formula, space group, system, observed, functional, result
L21 Pd2ZrAl, -, compare: structure, -, DFT-PBEsol, volume calculated with the PBEsol functional 16.26 A^3/atom; PBEsol formation energy -0.824 eV per atom
Ba3Ge5, Cmcm, compare: mixture, -, DFT-PBEsol, volume calculated with the PBEsol functional 27.76 A^3/atom; PBEsol formation energy -0.619 eV per atom
Al2Hf5N3, R-3m, compare: mixture, -, DFT-PBEsol, volume calculated with the PBEsol functional 14.58 A^3/atom; PBEsol formation energy -1.303 eV per atom
Ti2NbO6, P-31m, compare: mixture, -, DFT-PBEsol, volume calculated with the PBEsol functional 10.54 A^3/atom; PBEsol formation energy -2.914 eV per atom; PBEsol max. site moment 0.11 μ_B
rock-salt ZrN, Fm-3m, compare: structure, "volume = 11.99 Å³/atom (diffraction), formation enthalpy = -365.5 kJ/mol, or -1.894 eV/atom (298 K)", DFT-PBEsol, volume calculated with the PBEsol functional 11.79 A^3/atom; PBEsol formation energy -1.933 eV per atom
YIn(AsO4)2, I-4m2, compare: mixture, -, DFT-PBEsol, volume calculated with the PBEsol functional 12.64 A^3/atom; PBEsol formation energy -1.930 eV per atom
Y4Co4Ga, C2/m, compare: mixture, -, DFT-PBEsol, volume calculated with the PBEsol functional 18.29 A^3/atom; PBEsol formation energy -0.318 eV per atom; PBEsol max. site moment 0.00 μ_B
NiAs-type PtSn, -, compare: elements, "volume = 19.78 Å³/atom (diffraction), formation enthalpy = -0.6071 eV/atom (298 K, direct calorimetry)", DFT-PBEsol, volume calculated with the PBEsol functional 20.03 A^3/atom; PBEsol formation energy -0.587 eV per atom
Sc5Se6, C2/m, compare: mixture, -, DFT-PBEsol, volume calculated with the PBEsol functional 20.90 A^3/atom; PBEsol formation energy -1.770 eV per atom
Y5SnTe5, C2/m, compare: mixture, -, DFT-PBEsol, volume calculated with the PBEsol functional 30.52 A^3/atom; PBEsol formation energy -1.350 eV per atom
Ba(BF4)F, Pmn21, compare: mixture, -, DFT-PBEsol, volume calculated with the PBEsol functional 13.46 A^3/atom; PBEsol formation energy -3.407 eV per atom
NbNiB3, Cmcm, compare: mixture, -, DFT-PBEsol, volume calculated with the PBEsol functional 8.70 A^3/atom; PBEsol formation energy -0.580 eV per atom; PBEsol max. site moment 0.00 μ_B
Heusler Au2ZrIn, -, compare: mixture, volume = 19.05 Å³/atom (diffraction), DFT-PBEsol, volume calculated with the PBEsol functional 18.95 A^3/atom; PBEsol formation energy -0.507 eV per atom